First-principles data

| formula | symmetry | method | remark | result | observed |
|---|---|---|---|---|---|
| VNi6 | R-3m | DFT-r2SCAN | - | volume 10.7 Å³ per atom | - |
| BeTe2Zn | Pmc21 | r²SCAN+rVV10 | - | mean Bader basin volume (Zn) 16.4 Å³; mean Bader basin volume (Be) 3.1 Å³; mean Bader basin volume (Te) 40.6 Å³ | - |
| AgAl4Pt3Y2 | P-4m2 | DFT-r2SCAN | - | plasma frequency 4.70 eV; rms Fermi velocity 5.23 ×10⁵ m/s; resistivity times mean free path 12.5 ×10⁻¹⁶ Ω m²; lowest plasma frequency 3.04 eV; highest plasma frequency 5.34 eV; resistivity times mean free path along best axis 9.77 ×10⁻¹⁶ Ω m² | - |
| α-PbO2-type GeO2 | Pbcn | DFT-r2SCAN | - | gap slope with pressure 55.0 meV/GPa; theoretical gap slope with log volume -14.4 eV; theoretical least direct gap slope with log volume -14.4 eV; hydrostatic bulk modulus 262 GPa | bulk modulus 256 GPa (powder, diamond-anvil X-ray diffraction) |
| CdCsErSe3 | Cmcm | r²SCAN+rVV10 | 4f levels left out | theoretical band gap 2.67 eV | - |
| Ba2In4MgZn3 | P-4m2 | DFT-r2SCAN | - | permittivity at 633 nm (ε1) -2.6; permittivity at 633 nm (ε2) 19 | - |
| HfIr2Pt | P4/mmm | DFT-r2SCAN | - | electrons per atom (filled shells, Hf 5d) 3.0; band centre from the Fermi level (filled shells, Hf 5d) -3.57 eV; electrons per atom (filled shells, Ir 5d) 7.9; band centre from the Fermi level (filled shells, Ir 5d) -3.08 eV; electrons per atom (filled shells, Pt 5d) 8.8; band centre from the Fermi level (filled shells, Pt 5d) -4.16 eV | - |
| AlCl2CuI2 | C2 | r²SCAN+rVV10 | - | hole mass (along a) 1.0 m_e; hole mass (normal to the ab plane) 24 m_e | - |
| ZrIrSb | F-43m | DFT-r2SCAN | - | electron density of states mass 0.95 m_e; effective density of conduction states at 300 K 2.3e+19 per cm³; distance to the next conduction band 0.11 eV; hole mass 0.59 m_e; hole density of states mass 2.2 m_e; effective density of valence states at 300 K 8e+19 per cm³ | - |
| At2Li5N | Immm | DFT-r2SCAN | - | mean electron effective mass 0.27 electron masses | - |
| AuIn3Mg3Pd2 | P-62m | DFT-r2SCAN | - | nearest neighbours (Mg–Au) 2.72 Å; nearest neighbours (Mg–Pd) 2.78 Å; nearest neighbours (Pd–In) 2.90 Å | - |
| CaMo2O8Y | I-4 | r²SCAN+U | - | bulk modulus 110 GPa | - |
| AlCu5Y12 | Immm | DFT-r2SCAN | - | formation energy -0.18 eV per atom | - |
| Ag3P11 | Cm | DFT-r2SCAN | - | shear modulus 36.3 GPa; Young's modulus 90.5 GPa; Poisson ratio 0.24; density 3.84 g/cm³; hydrostatic bulk modulus 58.1 GPa; universal anisotropy index 0.40 | density 3.88 g/cm³ (monoclinic, X-ray density, X-ray diffraction) |
| MnPuF6·3H2O | Cc | r²SCAN+U | - | mean Bader charge (Mn) 1.68 e; mean Bader charge (Pu) 2.81 e; mean Bader charge (O) -1.26 e; mean Bader charge (H) 0.64 e; mean Bader charge (F) -0.76 e | - |
| Mg2O4Sn | Pbam | DFT-r2SCAN | - | volume 11.1 Å³ per atom | - |
| PRbZn | P-6m2 | DFT-HSE06 | - | theoretical least direct gap 1.54 eV; theoretical band gap with spin-orbit coupling 1.45 eV | - |
| Ba2BiGdO6 | C2/m | DFT-r2SCAN | - | distance to the next valence band of its spin 0.01 eV | - |
| CuAu-type BiNa | - | r²SCAN+rVV10 | - | field gradient Vzz (Na) -0.37 ×10²¹ V/m²; field gradient's asymmetry (Na) 0.00; quadrupole coupling size (Na) 0.921 MHz; highest NQR line (Na) 0.460 MHz; field gradient Vzz (Bi) -77.9 ×10²¹ V/m²; field gradient's asymmetry (Bi) 0.00 | - |
| Cd3Sn3Th2 | Pmmm | DFT-r2SCAN | - | states at the Fermi level per eV per atom of its element (Th 6d) 0.68; states at the Fermi level per eV per atom of its element (Th 5f) 0.48; states at the Fermi level per eV per atom of its element (Cd 4d) 0.010; states at the Fermi level per eV per atom of its element (Sn 5s) 0.047; states at the Fermi level per eV per atom of its element (Sn 5p) 0.39 | - |
| HfMoNb2 | P4/mmm | DFT-r2SCAN | - | theoretical band gap 0.00 eV | - |
| Ba2Pd6InP | R-3m | DFT-r2SCAN | - | formation energy -0.73 eV per atom | - |
| CaS4TlV | P21/m | r²SCAN+rVV10 | - | theoretical least direct gap with spin-orbit coupling 1.60 eV | - |
| Na3OBr | Pm-3m | r²SCAN shifted to the HSE06 gap | - | onset of direct absorption at 10 per μm 4.85 eV; direct absorption at 589 nm 0.00 per μm; efficiency of an ideal solar cell 0.5 μm thick by direct absorption 1.7 % | - |